Mn₂C in Pnnm (spins parallel) was studied in DFT-PBEsol, where its mean density of states in a window of roughly ±0.4 eV centred on EF equals 1.158 states/eV per atom, its spin polarisation near the Fermi level equals 32.76 % and its largest on-site spin moment equals 1.288 μ_B.

Within vdW-DF2, ScHf₂Fe₉ in R3̄m (-3% uniaxial strain along [0001]) is found to have a mean density of states in a window of roughly ±0.4 eV centred on EF of 1.164 states/eV per atom, a spin polarisation near the Fermi level of -11.57 % and a largest on-site spin moment of 1.634 μ_B.

Within optPBE-vdW, Pt4Ni3Sn in I4/mmm (spins alternating (100) planes) is found to have a mean density of states in a window of roughly ±0.4 eV centred on EF of 1.281 states/eV per atom and a largest on-site spin moment of 0.283 μ_B.

ScFeGe in I4/mmm (spins alternating (001) planes) was studied in DFT (r2SCAN) (remark: doubtful: it relaxed to a cell whose proportions differ from the given one's by over 8%), where its mean density of states in a window of roughly ±0.4 eV centred on EF equals 0.729 states/eV per atom, its largest on-site spin moment equals 2.804 μ_B and its E − EFM (reference started ferromagnetic) equals 0.59 meV per Fe atom. Experiment gives ScFeGe (P-62m) an ordered moment of 0.53 μB (for Fe, at 4 K, by neutron diffraction, on a single crystal).

Within DFT (LDA), Ti₂CN in P3̄m1 is found to have a mean density of states in a window of roughly ±0.4 eV centred on EF of 0.332 states/eV per atom.

Within MS1, P in Pa3̄ (at 4.5 GPa) (remark: doubtful) is found to have a mean density of states in a window of roughly ±0.4 eV centred on EF of 0.311 states/eV per atom.

Within vdW-DF3-opt1, TaNb₂Ni₂Al₇ in Cm is found to have a mean density of states in a window of roughly ±0.4 eV centred on EF of 0.607 states/eV per atom.

Ta₈Ru₃Zn in P4/mmm (at 8 GPa) was studied in DFT-PBEsol, where its mean density of states in a window of roughly ±0.4 eV centred on EF equals 0.705 states/eV per atom.